DFT results

Within rVV10, NiAl2S4 (C2/m) is found to have a total magnetic moment per atom of 0.00 Bohr magnetons per atom.
Within DFT (r2SCAN), FeCs2GeTe4 (I-42m) is found to have a total magnetic moment per atom of 0.50 Bohr magnetons per atom.
Ti2MoNi (Fm-3m) (on the lattice of Ti2MoAl) was studied in DFT (LDA), where its total magnetic moment per atom equals 0.00 Bohr magnetons per atom.
AlCo3Hf2 (Cmmm) was studied in OFR2, where its total magnetic moment per atom equals 0.34 Bohr magnetons per atom.
Within N12, Cr2SrC2 (I4/mmm) ((001)-plane biaxial strain: +1%) is found to have a total magnetic moment per atom of 0.00 Bohr magnetons per atom.
L10 CoPt (P4/mmm) (+2% uniaxial strain along [001], other dimensions held) was studied in TM, where its total magnetic moment per atom equals 1.14 Bohr magnetons per atom. Experimentally, unstrained CoPt (P4/mmm) has a net moment of 1.2 μB/atom.
Within DFT (r2SCAN), TiAuCl6 (P-1) (on the lattice of ZrAuCl6) is found to have a total magnetic moment per atom of 0.12 Bohr magnetons per atom.
PtCoF6 (R-3) (at 3 GPa) was studied in hybrid DFT (HSE06), where its total magnetic moment per atom equals 0.38 Bohr magnetons per atom.
NiCo2Ru2 (P2/m) was studied in DFT (r2SCAN), where its total magnetic moment per atom equals 0.95 Bohr magnetons per atom.
Within revTPSS, PtNi5 (P-6m2) (on the lattice of CoNi5) is found to have a total magnetic moment per atom of 0.59 Bohr magnetons per atom.
Within optB86b-vdW, Al2FeY (Cmcm) is found to have a total magnetic moment per atom of 0.36 Bohr magnetons per atom.
Within WC, CuSiO3 (R-3) is found to have a total magnetic moment per atom of 0.20 Bohr magnetons per atom.
Within MS-PBEl, Heusler FeCo2Ge (Fm-3m) (+2.4% uniaxial strain along [110]) is found to have a total magnetic moment per atom of 1.50 Bohr magnetons per atom. As measured, unstrained FeCo2Ge (L2_1, Fm-3m) has a saturation moment per atom of 1.43 μB.
Hf2VS3Se3 (R3) was studied in TPSS, where its total magnetic moment per atom equals 0.12 Bohr magnetons per atom.
PtMn3 (R-3m) was studied in AM05, where its total magnetic moment per atom equals 0.38 Bohr magnetons per atom.
Within hybrid DFT (HSE06), HfMnAu4 (C2/m) (+4.5% shear strain between [010] and [100]) is found to have a total magnetic moment per atom of 0.77 Bohr magnetons per atom.